monoclinic Ag$_{2}$CdGeS$_{3}$Te (No. 8) by hybrid DFT (HSE06) => density 5.140 g/cm³, mean nearest-neighbour distance 2.401 Å, length of lattice vector a 8.333 Å, unit-cell edge length b 8.062 Å, lattice parameter c 7.245 Å, lattice parameter β (conventional cell) 124.0 °
Cd3HgS4 (Amm2), -1.5% biaxial strain in the (010) plane by DD-PBE0 => computed band gap 1.6 eV
metacinnabar (mercury sulfide), +3.6% strain applied along the [110] axis by DFT (r2SCAN) => E$_{strain}$ 4.260 meV/atom, tension-positive uniaxial stress 1.514 GPa
hexagonal Au$_{5}$Pt (No. 189) by DFT (r2SCAN) => computed band gap 0.0 eV
orthorhombic ordered K$_{0.25}$Rb$_{0.75}$I (No. 65) by hybrid DFT (HSE06) => computed band gap 4.8 eV
SrTlO6Br (P312) by DFT (PBEsol) => incompressibility 83 GPa
hexagonal silica (No. 182) by mBJ => strong-absorption onset (α = 10 μm⁻¹) 10.82 eV, reflectance (589 nm) 2.145 %, refractive index at 589 nm 1.343, extinction coefficient κ (λ = 589 nm) 0.000, refractive index at 193 nm 1.394, extinction coefficient κ (λ = 193 nm) 0.000; vs measured: SiO2 (quartz, P3121): refractive index = 1.553 (at 589.3 nm, 293 K)
monoclinic Na$_{3}$Nb$_{2}$S$_{11}$ (No. 15) by hybrid DFT (HSE06) => computed lowest direct band-gap energy E$_{dir}$ 2.211 eV, directional harmonic mean hole mass ⟨1/m$_{h}$*⟩⁻¹ 1.900 mₑ
hexagonal Bi$_{5}$InTa$_{3}$ (No. 191), (10-10) plane strained biaxially by -3%, remaining dimensions unchanged by DFT (LDA) => near-Fermi-level density of states (DOS, window half-width ≈ 0.2 eV) 0.518 states/eV per atom
monoclinic Ba$_{2}$PbS$_{4}$Sr (No. 10), cell parameters taken from Ba$_{2}$SrCaS$_{4}$ by DFT (r2SCAN) => incompressibility 57 GPa
monoclinic Hf$_{4}$MoN$_{4}$V (No. 8) by hybrid DFT (HSE06) => ΔE$_{f}$ -1.4 eV per atom
orthorhombic chromium(II) chloride (No. 36) by HSE06+D3 (remark: not the ground state; doubtful: two programs disagree under rVV10) => largest local magnetic moment (spin contribution) 3.735 Bohr magnetons; vs measured: CrCl2 (distorted rutile, Pnnm): ordered moment = 3.86 μB (for Cr)
hexagonal Fe$_{3}$Ge, +1.2% strain applied along the [0001] axis by DFT (PBEsol) => mean lateral strain ε$_{lat}$ -0.280 %
monoclinic AlBCu$_{4}$Ga$_{2}$S$_{8}$ (No. 5), -0.5% isotropic strain within the (001) plane by MACE-MPA-0 (machine-learned potential) => volume per atom 18 A^3/atom
monoclinic SeTe$_{5}$Zn$_{6}$ (No. 12) by SevenNet-0 (machine-learned potential) => volume per atom 23 A^3/atom
tetragonal Co$_{2}$Si$_{2}$Zr (No. 139) by DFT (r2SCAN) => computed band gap 0.0 eV
zircon-type scandium vanadate, -3.6% [001] uniaxial strain, lateral dimensions fixed by hybrid DFT (HSE06) => computed lowest direct band-gap energy E$_{dir}$ 4.399 eV, median energy of optical transitions 8.787 eV, E$_{strain}$ 17.56 meV/atom, tension-positive uniaxial stress -13.63 GPa; vs measured: unstrained ScVO4 (I41/amd): optical gap = 3.49 eV (77 K, lowest band of the luminescence excitation spectrum)
triclinic C$_{4}$H$_{8}$N$_{2}$O$_{2}$Se (No. 2), +1% isotropic strain within the (010) plane by r²SCAN+D3(BJ)-ATM => directional harmonic mean hole mass ⟨1/m$_{h}$*⟩⁻¹ 4.085 mₑ
monoclinic ordered In$_{0.25}$Ga$_{0.25}$Al$_{0.5}$N (No. 12) by r²SCAN+rVV10 => computed lowest direct band-gap energy E$_{dir}$ 2.855 eV
orthorhombic ordered In$_{0.8}$Al$_{0.2}$P$_{0.8}$Sb$_{0.2}$ (No. 44), 4 GPa by DFT (r2SCAN) => distance from antimony to the furthest atom in its first coordination sphere 2.713 Å, (V − V$_{0}$)/V$_{0}$ -5.239 %
Pb4MgS3Se2 (I4mm) by DFT (r2SCAN) => ΔE$_{f}$ -0.8 eV per atom
orthorhombic CoFe$_{14}$Ga (No. 65) by PET-OMat-S (machine-learned potential) (remark: without LO-TO splitting) => highest phonon wavenumber at q = 0 (without LO–TO splitting) 322 cm⁻¹
orthorhombic Al$_{3}$As$_{4}$B$_{2}$Sb (No. 44) by DFT (r2SCAN) => G$_{H}$ 55.10 GPa, VRH Young's modulus 136.3 GPa, VRH Poisson's ratio 0.237, calculated Vickers hardness (empirical relation) 8.320 GPa, polycrystalline longitudinal sound velocity 6.083 km/s
CsCl-type CoSi (Pm-3m) by DFT (PBEsol) => magnetic moment 0.2 μB per atom
orthorhombic AsGa$_{5}$N$_{2}$P$_{2}$ (No. 22) by DFT (r2SCAN) => energy relative to the Imm2 ordering -3.499 meV/atom
orthorhombic Cr$_{2}$GeMo (No. 40), -1% isotropic strain within the (010) plane by DFT (LDA) => near-Fermi-level density of states (DOS, window half-width ≈ 0.2 eV) 0.699 states/eV per atom
orthorhombic AgAu$_{3}$Cr$_{2}$Pd$_{2}$ (No. 69) by r²SCAN+rVV10 => near-Fermi-level density of states (DOS, window half-width ≈ 0.2 eV) 0.459 states/eV per atom, spin polarization around the Fermi energy 70.25 %, largest local magnetic moment (spin contribution) 3.880 Bohr magnetons
trigonal Br$_{6}$CdNi$_{2}$ (No. 162) by r²SCAN+rVV10 => C33 26.09 GPa, C44 4.76 GPa, largest local magnetic moment (spin contribution) 1.545 Bohr magnetons, VRH Poisson's ratio 0.290
trigonal BaSn$_{2}$Te$_{3}$ (No. 164), P-3m1-type order, 33% pairs of dissimilar atoms by hybrid DFT (HSE06) => volume per atom 36 A^3/atom
Hg2ZnS2Se (I4mm), on the lattice of Cd2ZnS2Se by DFT (r2SCAN) => reflectance (589 nm) 31.12 %, refractive index at 589 nm 3.405, extinction coefficient κ (λ = 589 nm) 0.608, refractive index at 193 nm 1.254, extinction coefficient κ (λ = 193 nm) 1.736
NiAu (R-3m), on the lattice of PdAu by AM05 => near-Fermi-level density of states (DOS, window half-width ≈ 0.2 eV) 1.494 states/eV per atom, mean Fermi velocity ⟨v$_{F}$⟩ 2.613 10⁵ m/s, spin polarization around the Fermi energy -72.62 %, largest local magnetic moment (spin contribution) 0.552 Bohr magnetons
PdCu6Ge (P-6m2) by DFT (r2SCAN) => length of lattice vector a 5.202 Å, lattice parameter c 4.231 Å, density 9.386 g/cm³, mean nearest-neighbour distance 2.566 Å